Simulation summary

[r2SCAN+rVV10] rhombohedral BaSb₂Te₄ (space group #166), neutral Sb vacancy (V_Sb), Sb-rich: E_form = 1.90 eV
[r2SCAN+rVV10] orthorhombic GaZn₂HgAsSe₃ (space group #25): magnetic moment per atom = 0.00 Bohr magnetons per atom
[r2SCAN+rVV10] orthorhombic Li₂Si₄O₉ (space group #37): magnetic moment per atom = 0.00 Bohr magnetons per atom
[G0W0 from r2SCAN] monoclinic TiSi₆B₄H₁₆F₂₄ (space group #5): calculated G0W0 band gap = 6.63 eV
[r²SCAN] tetragonal TaHfSiBO₈ (space group #119): ΔE_f = -3.11 eV per atom
[PBEsol] hexagonal MnB₂ (space group #191): average volume per atom = 7.4 Å^3/atom; vs experiment: volume 7.92 Å³/atom (diffraction)
[HSE06] Ca4V2O9 (space group P21/c): calculated band gap = 4.21 eV
[r²SCAN] rhombohedral GaNi₁₆Si₃₁H (space group #160), no spin: mass per unit volume = 4.99 g/cm³, E_coh = 4.89 eV per atom, density of states at the Fermi level = 0.233 per eV per atom
[r²SCAN] Na2ZnTiS4 (space group I-4), (001) surface: surface formation energy = 0.42 J/m²
[r²SCAN] monoclinic AlGaZn₄As₂Se₄ (space group #6): shear modulus G = 35 GPa, modulus of elasticity = 89 GPa
[r²SCAN] NbCuSi (space group P4/nmm): ΔE_f = -0.53 eV per atom
[r2SCAN, against HSE06's band edges] trigonal WAlBiO₆ (space group #143), N atom occupying an O lattice site (N_O): donor ionization energy = 2.65 eV, dopant acceptor level above the VBM = 0.71 eV, depth of the defect's deepest level from the nearer band edge = 0.71 eV
[r2SCANh] triclinic Ga₃InO₆ (space group #2): average volume per atom = 11.3 Å^3/atom
[r²SCAN] orthorhombic AlCsAs₄ (space group #62), (103) face: surface formation energy = 0.57 J/m²
[HSE06] orthorhombic Ac₂O₃ (space group #62): calculated smallest direct band-gap energy E_g,dir = 4.02 eV
[r²SCAN] tetragonal Ir₂Hf₂Y (space group #139), (102) face: electron work function = 3.24 eV
[r²SCAN] trigonal BeCa₁₆Ba₇Br₄₈ (space group #157): average volume per atom = 36.7 Å^3/atom
[r²SCAN] hexagonal SnAlZr₆ (space group #187): ΔE_f = -0.34 eV per atom
[G0W0 with the Bethe-Salpeter equation (from r2SCAN)] Li5AuO4 (space group C2/m): calculated optical band gap (G0W0-BSE) = 2.82 eV, lowest direct exciton energy (G0W0+BSE) = 2.86 eV, calculated exciton binding energy E_b accounted for in the optical band gap = 1.96 eV
[r²SCAN] orthorhombic B₃As₂P (space group #44): magnetic moment per atom = 0.00 Bohr magnetons per atom
[PBEsol] rhombohedral Rh₄In₃Li₃F₂₄ (space group #148): ΔE_f = -2.08 eV per atom
[r2SCAN+U] monoclinic LiNiTiP₂O₈ (space group #11): ΔE_f = -2.51 eV per atom
[r²SCAN] GeSi38BC39As (space group P1): shear modulus G = 198 GPa
[r²SCAN] rhombohedral Al₃PtPd₃Ge (space group #146): average volume per atom = 14.6 Å^3/atom